With r2SCAN+D3(BJ), we obtain for InGaAlP₃ (Cc, monoclinic) a formation energy of -0.53 eV/atom. Calculations on ZrCoZn4 (Pmma) with rMS-RPBEl (remark: doubtful: it includes the strain energy of another functional's geometry) yield a formation energy of -0.20 eV/atom. Calculations on K2TlBr3 (Immm) with LDA (remark: doubtful: it includes the strain energy of another functional's geometry) yield a formation energy of -1.61 eV/atom. Calculations on Pb₂CdSeTe₂ (C2/m, monoclinic) with PET-OMat-S (machine-learned potential) yield a formation energy of -0.42 eV/atom. With PBEsol, we obtain for tetragonal SrTiO3 (I4/mcm) a formation energy of -3.29 eV/atom. As measured, SrTiO3 (cubic, Pm-3m) has a formation enthalpy of -1684 kJ/mol. With r2SCAN+D3(BJ)+SOC, we obtain for Hf₃SnSe₆Te₂ (Cm, monoclinic) (remark: doubtful: it includes the strain energy of another functional's geometry) a formation energy of -1.12 eV/atom. Calculations on BaAu2Sn (R-3m) with rMS-RPBEl (remark: doubtful: it includes the strain energy of another functional's geometry) yield a formation energy of -0.61 eV/atom. With PET-MAD-S 1.6 (machine-learned potential), we obtain for CdHg₂Zn₂Se₅ (Imm2, orthorhombic) a formation energy of -0.59 eV/atom. Calculations on Na5AuBrCl3 (Cm) with PET-MAD-S 1.6 (machine-learned potential) yield a formation energy of -1.65 eV/atom. With r2SCAN, we obtain for In4Ga4SeSTe6 (Pm) (remark: doubtful: it includes the strain energy of another functional's geometry) a formation energy of -0.32 eV/atom. Calculations on Ba₂Ag₂Zn₄GaPb (C2, monoclinic) with r2SCAN yield a formation energy of -0.29 eV/atom. Calculations on SrRh₂SiGe (P4/nmm, tetragonal) with PBEsol yield a formation energy of -0.81 eV/atom. Calculations on Pd₈Al (I4/mmm, tetragonal) with HSE06 (remark: doubtful: it includes the strain energy of another functional's geometry) yield a formation energy of -0.39 eV/atom. With rev-vdW-DF2, we obtain for PdSn₄ (P4/nbm, tetragonal) (remark: doubtful: it includes the strain energy of another functional's geometry) a formation energy of -0.15 eV/atom. When PdSn4 (Ccce) is measured, the formation enthalpy is -135 kJ/mol. With HSE06, we obtain for HfNb₂Mo (P4/mmm, tetragonal) (remark: doubtful: it includes the strain energy of another functional's geometry) a formation energy of -0.01 eV/atom. With r2SCAN+D3(BJ)-ATM, we obtain for AgZnInSe3 (Cm) (remark: doubtful: it includes the strain energy of another functional's geometry) a formation energy of -0.60 eV/atom. Calculations on Ti₂Co₃NiSi₃Ge (P1, triclinic) with r2SCAN+rVV10 yield a formation energy of -0.50 eV/atom. Calculations on FrSnTe3 (P-1) with PET-MAD-S 1.6 (machine-learned potential) yield a formation energy of -0.58 eV/atom. With PET-OMat-S (machine-learned potential), we obtain for CsAgRuBr₆ (P312, trigonal) a formation energy of -0.77 eV/atom. Calculations on Fr₃CuAg₂Sb₂ (C2/m, monoclinic) with r2SCAN+SOC yield a formation energy of -0.34 eV/atom. Calculations on Pd₅Ag (Cmmm, orthorhombic) with HSE06 (remark: doubtful: it includes the strain energy of another functional's geometry) yield a formation energy of -0.04 eV/atom. Calculations on LaMn₆Sn₄Ge₂ (P6/mmm, hexagonal) with PBEsol yield a formation energy of -0.21 eV/atom. With optB88-vdW, we obtain for Nb3CoRu2Si3 (Amm2) (remark: doubtful: it includes the strain energy of another functional's geometry) a formation energy of -0.55 eV/atom. Calculations on Ca₂PdPtO₆ (P312, trigonal) with r2SCAN yield a formation energy of -1.68 eV/atom. Calculations on Cd₃ZnTe₄ (Pmc2₁, orthorhombic) with r2SCAN+rVV10 yield a formation energy of -0.51 eV/atom. Calculations on a two-dimensional crystal of V₂MoS₆ (C2/m, monoclinic) (thickness 1 layer) with HSE06+D3(BJ) (remark: doubtful: it includes the strain energy of another functional's geometry) yield a formation energy of -0.82 eV/atom. With vdW-DF2, we obtain for Ti2Ni2Zn3 (R-3m) (remark: doubtful: it includes the strain energy of another functional's geometry) a formation energy of -0.20 eV/atom. With PET-OMat-S (machine-learned potential), we obtain for MnCo₄Te₆ (R3̄, rhombohedral) (remark: not the ground state) a formation energy of -0.11 eV/atom. With r2SCAN+D3(BJ), we obtain for Nb₂Mo₂S₇Se (Cm, monoclinic) a formation energy of -1.12 eV/atom. Calculations on Fe4Pt5Pd (P4/mmm) with r2SCAN yield a formation energy of -0.31 eV/atom. With PBEsol, we obtain for In₄AlP₃SbAs (Cm, monoclinic) a formation energy of -0.20 eV/atom. With HSE06, we obtain for BeCd₂SeTe₂ (Imm2, orthorhombic) a formation energy of -0.55 eV/atom.